SrZn11 (I41/amd): theory against experiment

Volume: measured: 16.61 Å³/atom (298 K, diffraction) | calculated: r²SCAN+rVV10 15.66 Å³/atom; r2SCAN meta-GGA 15.9 Å³/atom
Lattice constant a: measured: 10.749 Å (298 K, diffraction) | calculated: r2SCAN meta-GGA 10.59 Å
Lattice constant c: measured: 6.899 Å (298 K, diffraction) | calculated: r2SCAN meta-GGA 6.815 Å